{"formula": "Ga6NiGd4Si6", "sg": "Im-3m, No. 229", "xc": "PBE+U", "lattice parameter along the a axis [angstrom]": 8.536}
{"formula": "TaMo3N4", "sg": "P2/m", "xc": "r2SCAN", "lattice parameter along the a axis [angstrom]": 4.950, "b-axis length [angstrom]": 2.885, "cell length c [angstrom]": 5.720, "mass density [g/cm³]": 10.67, "average nearest-neighbor distance ⟨d_NN⟩ [angstrom]": 2.184, "lattice parameter β (conventional cell) [deg]": 90.19}
{"formula": "Ga2In2P3As", "sg": "Pmm2, No. 25", "xc": "PBEsol", "lattice parameter along the a axis [angstrom]": 4.033, "b-axis length [angstrom]": 8.040, "cell length c [angstrom]": 5.745, "mass density [g/cm³]": 4.787, "average nearest-neighbor distance ⟨d_NN⟩ [angstrom]": 2.431}
{"formula": "AlScN2", "sg": "R3m, No. 160", "case": "at 1.5 GPa", "xc": "PBEsol", "lattice parameter along the a axis [angstrom]": 3.240, "cell length c [angstrom]": 16.16, "mass density [g/cm³]": 3.389, "average nearest-neighbor distance ⟨d_NN⟩ [angstrom]": 1.942}
{"formula": "Sn2AlPtLa2", "sg": "Imm2, No. 44", "case": "(001) plane strained biaxially by +0.8%", "xc": "PBE", "lattice parameter along the a axis [angstrom]": 4.482, "b-axis length [angstrom]": 4.483, "cell length c [angstrom]": 16.23, "mass density [g/cm³]": 7.511, "average nearest-neighbor distance ⟨d_NN⟩ [angstrom]": 2.890, "d_min(Sn–first shell) [angstrom]": 2.629}
{"formula": "V2Ni2MgO8", "sg": "P21/c, No. 14", "xc": "PBE+U", "lattice parameter along the a axis [angstrom]": 5.455, "b-axis length [angstrom]": 8.256, "cell length c [angstrom]": 9.205, "lattice parameter β (conventional cell) [deg]": 120.9}
{"formula": "NbWS2Se2", "sg": "P-6m2", "xc": "PBE+D3(BJ)", "lattice parameter along the a axis [angstrom]": 3.274, "cell length c [angstrom]": 12.40, "mass density [g/cm³]": 7.192, "average nearest-neighbor distance ⟨d_NN⟩ [angstrom]": 2.501}
{"formula": "Co9YSi4", "sg": "I4/mcm, No. 140", "xc": "PBE", "lattice parameter along the a axis [angstrom]": 7.694, "cell length c [angstrom]": 11.43, "expt.": "a = 7.754 Å (single crystal, 295 K, single-crystal X-ray diffraction)"}
{"formula": "TiZrHf2O8", "sg": "Cm, No. 8", "case": "uniaxial strain ε = +1.5% along [001]", "xc": "PBEsol", "lattice parameter along the a axis [angstrom]": 10.97, "b-axis length [angstrom]": 3.933, "cell length c [angstrom]": 7.965, "mass density [g/cm³]": 6.472, "average nearest-neighbor distance ⟨d_NN⟩ [angstrom]": 2.006, "d_min(Ti–first shell) [angstrom]": 1.941}
{"formula": "Ga4PBi2Sb", "sg": "I-42m, No. 121", "case": "uniaxial strain ε = +4.5% along [001]", "xc": "PBEsol", "lattice parameter along the a axis [angstrom]": 5.949, "cell length c [angstrom]": 12.66, "mass density [g/cm³]": 6.296, "average nearest-neighbor distance ⟨d_NN⟩ [angstrom]": 2.525, "d_min(P–first shell) [angstrom]": 2.412, "longest P–neighbour distance in the first coordination sphere [angstrom]": 2.412}
{"formula": "BaSrPt2O6", "sg": "P-6m2", "xc": "r2SCAN", "lattice parameter along the a axis [angstrom]": 5.564, "cell length c [angstrom]": 5.513, "mass density [g/cm³]": 7.990, "average nearest-neighbor distance ⟨d_NN⟩ [angstrom]": 2.187}
{"formula": "Nb2TaZrN4", "sg": "Pmm2, No. 25", "case": "(001) plane strained biaxially by -1%", "xc": "r2SCAN", "lattice parameter along the a axis [angstrom]": 2.982, "b-axis length [angstrom]": 5.515, "cell length c [angstrom]": 5.260, "mass density [g/cm³]": 9.867, "average nearest-neighbor distance ⟨d_NN⟩ [angstrom]": 2.197, "d_min(Ta–first shell) [angstrom]": 2.211}
{"formula": "Ni2Pt3Fe5", "sg": "P4/mmm, No. 123", "case": "at 2.5 GPa", "xc": "PBEsol", "lattice parameter along the a axis [angstrom]": 2.617, "cell length c [angstrom]": 17.93, "mass density [g/cm³]": 13.28, "average nearest-neighbor distance ⟨d_NN⟩ [angstrom]": 2.532, "d_min(Fe–first shell) [angstrom]": 2.475, "longest Fe–neighbour distance in the first coordination sphere [angstrom]": 2.647}
{"formula": "NaInO", "sg": "P4/mmm, No. 123", "case": "(001) plane strained biaxially by -0.5%", "xc": "PBEsol", "lattice parameter along the a axis [angstrom]": 3.330, "cell length c [angstrom]": 4.451, "mass density [g/cm³]": 5.175, "average nearest-neighbor distance ⟨d_NN⟩ [angstrom]": 2.268, "d_min(In–first shell) [angstrom]": 2.225, "longest In–neighbour distance in the first coordination sphere [angstrom]": 2.225}
{"formula": "Ge2HfZrO6", "sg": "I4mm, No. 107", "case": "at 6 GPa", "xc": "r2SCAN", "lattice parameter along the a axis [angstrom]": 5.594, "cell length c [angstrom]": 8.436, "mass density [g/cm³]": 6.429, "average nearest-neighbor distance ⟨d_NN⟩ [angstrom]": 2.029, "avg. NN distance at the Zr site (6 neighbors) [angstrom]": 2.079}
{"formula": "VReS4", "sg": "P-6m2", "case": "+1.5% biaxial strain in the (0001) plane", "xc": "PBE+D3(BJ)", "lattice parameter along the a axis [angstrom]": 3.180, "cell length c [angstrom]": 11.38, "mass density [g/cm³]": 6.090, "average nearest-neighbor distance ⟨d_NN⟩ [angstrom]": 2.367, "d_min(Re–first shell) [angstrom]": 2.390, "longest Re–neighbour distance in the first coordination sphere [angstrom]": 2.390}
{"formula": "GaPd5As", "sg": "P4/mmm, No. 123", "case": "uniaxial strain ε = -1% along [110]", "xc": "PBEsol", "lattice parameter along the a axis [angstrom]": 3.916, "cell length c [angstrom]": 6.869, "mass density [g/cm³]": 10.67, "average nearest-neighbor distance ⟨d_NN⟩ [angstrom]": 2.553, "d_min(Ga–first shell) [angstrom]": 2.739, "longest Ga–neighbour distance in the first coordination sphere [angstrom]": 2.785, "expt.": "unstrained GaPd5As (tetragonal, P4/mmm): a = 3.949, c = 6.876 Å"}
{"formula": "AlLuLa2O6", "sg": "R-3, No. 148", "xc": "PBE", "lattice parameter along the a axis [angstrom]": 5.717, "cell length c [angstrom]": 13.68, "mass density [g/cm³]": 7.409, "average nearest-neighbor distance ⟨d_NN⟩ [angstrom]": 2.058, "d_min(Lu–first shell) [angstrom]": 2.175, "longest Lu–neighbour distance in the first coordination sphere [angstrom]": 2.175}
{"formula": "As2Se3", "sg": "C2/m, No. 12", "xc": "PBE+D3(BJ)", "lattice parameter along the a axis [angstrom]": 13.23, "b-axis length [angstrom]": 3.749, "cell length c [angstrom]": 9.276, "mass density [g/cm³]": 5.613, "average nearest-neighbor distance ⟨d_NN⟩ [angstrom]": 2.539, "lattice parameter β (conventional cell) [deg]": 96.04, "expt.": "a = 13.37, b = 3.73, c = 9.31 Å (powder, diffraction, on the paper's own axes); As2Se3 (amorphous): density = 4.62 g/cm³ (290 K)"}
{"formula": "TiSiO4", "sg": "Cmmm", "case": "+1.6% biaxial strain in the (010) plane", "xc": "PBE", "lattice parameter along the a axis [angstrom]": 6.396, "b-axis length [angstrom]": 6.343, "cell length c [angstrom]": 2.850, "mass density [g/cm³]": 4.019, "average nearest-neighbor distance ⟨d_NN⟩ [angstrom]": 1.864, "d_min(O–first shell) [angstrom]": 1.834}
{"formula": "Hf2MnKF11", "sg": "P-1, No. 2", "xc": "PBE+U", "lattice parameter along the a axis [angstrom]": 5.841, "b-axis length [angstrom]": 5.895, "cell length c [angstrom]": 7.786}
{"formula": "InGaAl4As6", "sg": "C222", "case": "+1.2% biaxial strain in the (001) plane", "xc": "r2SCAN", "lattice parameter along the a axis [angstrom]": 5.819, "b-axis length [angstrom]": 17.40, "cell length c [angstrom]": 5.684, "mass density [g/cm³]": 4.283, "average nearest-neighbor distance ⟨d_NN⟩ [angstrom]": 2.483, "d_min(In–first shell) [angstrom]": 2.618}
{"formula": "NiCo2Fe3", "sg": "P4/mmm, No. 123", "xc": "PBE", "lattice parameter along the a axis [angstrom]": 2.871, "cell length c [angstrom]": 8.412, "mass density [g/cm³]": 8.240, "average nearest-neighbor distance ⟨d_NN⟩ [angstrom]": 2.461}
{"formula": "Ga3InCu4O8", "sg": "C2/m, No. 12", "case": "(001) plane strained biaxially by +1.6%", "xc": "LDA", "lattice parameter along the a axis [angstrom]": 23.59, "b-axis length [angstrom]": 3.060, "cell length c [angstrom]": 5.202, "mass density [g/cm³]": 6.459, "average nearest-neighbor distance ⟨d_NN⟩ [angstrom]": 1.871, "d_min(Cu–first shell) [angstrom]": 1.821}
{"formula": "wurtzite ZnS", "sg": "P63mc, No. 186", "case": "(0001) plane strained biaxially by -0.5%", "xc": "PBE", "lattice parameter along the a axis [angstrom]": 3.827, "cell length c [angstrom]": 6.326, "mass density [g/cm³]": 4.033, "average nearest-neighbor distance ⟨d_NN⟩ [angstrom]": 2.351, "d_min(S–first shell) [angstrom]": 2.351, "longest S–neighbour distance in the first coordination sphere [angstrom]": 2.360, "expt.": "unstrained ZnS (wurtzite 2H, P63mc): density = 4.09 g/cm³ (X-ray density); unstrained ZnS (wurtzite, P63mc): a = 3.82, c = 6.26 Å (300 K)"}
{"formula": "famatinite Cu3SbS4", "sg": "I-42m", "case": "+0.75% biaxial strain in the (001) plane", "xc": "r2SCAN", "lattice parameter along the a axis [angstrom]": 5.412, "cell length c [angstrom]": 10.63, "mass density [g/cm³]": 4.699, "average nearest-neighbor distance ⟨d_NN⟩ [angstrom]": 2.311, "d_min(S–first shell) [angstrom]": 2.291, "longest S–neighbour distance in the first coordination sphere [angstrom]": 2.442, "expt.": "unstrained Cu3SbS4 (famatinite, I-42m): a = 5.384, c = 10.77 Å (299 K, X-ray diffraction), density = 4.687 g/cm³ (299 K, X-ray density)"}
{"formula": "MoNbSe2Te2", "sg": "P-6m2, No. 187", "xc": "PBE+D3(BJ)", "lattice parameter along the a axis [angstrom]": 3.398, "cell length c [angstrom]": 13.44, "mass density [g/cm³]": 7.441, "average nearest-neighbor distance ⟨d_NN⟩ [angstrom]": 2.666, "d_min(Mo–first shell) [angstrom]": 2.554, "longest Mo–neighbour distance in the first coordination sphere [angstrom]": 2.554}
{"formula": "Ni2SrB2O6", "sg": "I4/mcm, No. 140", "xc": "PBE+U", "lattice parameter along the a axis [angstrom]": 9.219, "cell length c [angstrom]": 6.564}
{"formula": "AlSc2N3", "sg": "Immm, No. 71", "case": "(001) plane strained biaxially by +1.5%", "xc": "r2SCAN", "lattice parameter along the a axis [angstrom]": 3.118, "b-axis length [angstrom]": 4.512, "cell length c [angstrom]": 9.154, "mass density [g/cm³]": 4.099, "average nearest-neighbor distance ⟨d_NN⟩ [angstrom]": 2.143, "d_min(N–first shell) [angstrom]": 2.107}
{"formula": "Zn2HgCdS4", "sg": "Cm, No. 8", "case": "at 6 GPa", "xc": "r2SCAN", "lattice parameter along the a axis [angstrom]": 14.61, "b-axis length [angstrom]": 3.848, "cell length c [angstrom]": 6.651, "mass density [g/cm³]": 5.701, "average nearest-neighbor distance ⟨d_NN⟩ [angstrom]": 2.325, "d_min(Hg–first shell) [angstrom]": 2.439}
{"formula": "MoSeTe", "sg": "P-6m2, No. 187", "case": "(0001) plane strained biaxially by -1%", "xc": "rev-vdW-DF2", "lattice parameter along the a axis [angstrom]": 3.383, "cell length c [angstrom]": 27.20, "mass density [g/cm³]": 7.453, "average nearest-neighbor distance ⟨d_NN⟩ [angstrom]": 2.618, "d_min(Te–first shell) [angstrom]": 2.707, "longest Te–neighbour distance in the first coordination sphere [angstrom]": 2.715}
{"formula": "Nb2TaHfC4", "sg": "Cmmm, No. 65", "case": "at 4.5 GPa", "xc": "r2SCAN", "lattice parameter along the a axis [angstrom]": 6.352, "b-axis length [angstrom]": 8.987, "cell length c [angstrom]": 3.172, "mass density [g/cm³]": 10.88, "average nearest-neighbor distance ⟨d_NN⟩ [angstrom]": 2.233, "d_min(Nb–first shell) [angstrom]": 2.244}